{"compound": "AlZn4", "system": "(10-11) slab, about 10 Å thick ({733} on the underlying cubic axes), with Cd for the outermost Zn", "method": "PBEsol", "vacuum work function [eV]": 4.30}
{"compound": "HfYP2", "system": "(11-20) slab, about 8 Å thick (on the ordered crystal's own axes), with Lu for the outermost Y", "method": "TASK", "vacuum work function [eV]": 3.27}
{"compound": "orthorhombic CrW2", "space_group": "Cmcm", "system": "(0 0 1)-oriented surface, 10.9 Å film", "method": "MS-PBEl", "vacuum work function [eV]": 4.70}
{"compound": "TiAuAl", "space_group": "F-43m", "system": "(110) surface, 8.5 Å film", "method": "r2SCAN", "vacuum work function [eV]": 4.13}
{"compound": "orthorhombic FeLa3C3", "space_group": "Cmcm", "system": "(0 0 1)-oriented surface, 5.4 Å film", "method": "PBEsol", "vacuum work function [eV]": 2.50}
{"compound": "HfSnSe2Te2", "space_group": "C2/m", "system": "(100) surface, 18.6 Å film", "method": "PBEsol", "vacuum work function [eV]": 5.28}
{"compound": "body-centered tetragonal tin", "space_group": "I4/mmm", "system": "(1 0 1)-oriented surface, 7.7 Å film", "method": "HSE06", "vacuum work function [eV]": 3.85, "observed": "Sn (I41/amd): work function 4.42 eV"}
{"compound": "trigonal Nb3ZrCN3", "space_group": "P3m1", "system": "(11-20)-oriented surface, 6.1 Å film", "method": "PBEsol", "vacuum work function [eV]": 3.88}
{"compound": "tetragonal Y2SiSe", "space_group": "I41/amd", "system": "(1 0 1)-oriented surface, 10.3 Å film", "method": "PBEsol", "vacuum work function [eV]": 3.51}
{"compound": "orthorhombic NiCoSi4", "space_group": "Pmmn", "system": "(1 0 0)-oriented surface, 5.6 Å film", "method": "PBEsol", "vacuum work function [eV]": 4.95}
{"compound": "orthorhombic SnAg2Pd3", "space_group": "Cmmm", "system": "(0 1 0)-oriented surface, 6.1 Å film", "method": "vdW-DF", "vacuum work function [eV]": 4.32}
{"compound": "SnFe3", "system": "(10-10) slab, about 9 Å thick, with Ga for the outermost Sn", "method": "r2SCAN", "vacuum work function [eV]": 4.66}
{"compound": "tetragonal GaPd2LaGe", "space_group": "P4/nmm", "system": "(1 0 0)-oriented surface, 6.5 Å film", "method": "HSE06", "vacuum work function [eV]": 3.73}
{"compound": "monoclinic RuNb4", "space_group": "C2/m", "system": "(0 0 1)-oriented surface, 8.5 Å film", "method": "HSE03+SOC", "vacuum work function [eV]": 3.71}
{"compound": "hexagonal AgAu", "space_group": "P-6m2", "system": "(11-20)-oriented surface, 7.1 Å film", "method": "r2SCAN", "vacuum work function [eV]": 4.67}
{"compound": "orthorhombic EuF3 (europium(III) fluoride)", "space_group": "Pnma", "system": "(0 1 0)-oriented surface, 10.5 Å film", "method": "PBEsol", "vacuum work function [eV]": 7.70}
{"compound": "trigonal Al6Cu2Ru", "space_group": "P-3m1", "system": "(10-10)-oriented surface, 10.5 Å film", "method": "optB88-vdW", "vacuum work function [eV]": 4.48}
{"compound": "HfIr2Zn", "space_group": "Fm-3m", "system": "(110) surface, 8.8 Å film", "method": "optB86b-vdW", "vacuum work function [eV]": 4.71}
{"compound": "monoclinic Rh6IrFe2", "space_group": "C2/m", "system": "(0 0 1)-oriented surface, 12.9 Å film", "method": "PBEsol", "vacuum work function [eV]": 5.11}
{"compound": "monoclinic VNbHf2N4", "space_group": "Cm", "system": "(0 1 0)-oriented surface, 7.8 Å film", "method": "r²SCAN+D3(BJ)", "vacuum work function [eV]": 3.54}
{"compound": "rhombohedral SnTi2N", "space_group": "R3m", "system": "(11-20)-oriented surface, 4.6 Å film", "method": "LDA", "vacuum work function [eV]": 3.57}
{"compound": "monoclinic BiFeSc4", "space_group": "C2/c", "system": "(0 0 1)-oriented surface, 5.2 Å film", "method": "r²SCAN+SOC", "vacuum work function [eV]": 3.12}
{"compound": "tetragonal PtCoIr2", "space_group": "P4mm", "system": "(1 1 0)-oriented surface, 5.7 Å film", "method": "vdW-DF-C09", "vacuum work function [eV]": 5.13}
{"compound": "cubic GaRhFeRu", "space_group": "F-43m", "system": "(1 1 0)-oriented surface, 8.4 Å film", "method": "HSE06", "remark": "doubtful", "vacuum work function [eV]": 4.55}